Compound & Symmetry & Case & measured & Theory & net spin moment [μ_B/atom] \\
\hline
Mn4HgSTe4 & R3m & on the lattice of Mg4HgSTe4 & - & BLYP & 2.0 \\
cubic CrPt$_3$ & Pm-3m, cubic & with the lattice vectors of CrAu$_3$ & CrPt3 (Pm-3m): net moment = 0.63 μB/atom (from the magnetisation, on an annealed alloy) & hybrid DFT (HSE06) & 0.7 \\
orthorhombic FeAl$_2$ & Fmmm, orthorhombic & - & - & hybrid DFT (HSE06) & 0.0 \\
L21 MnRh$_2$Al & - & - & - & HISS & 1.2 \\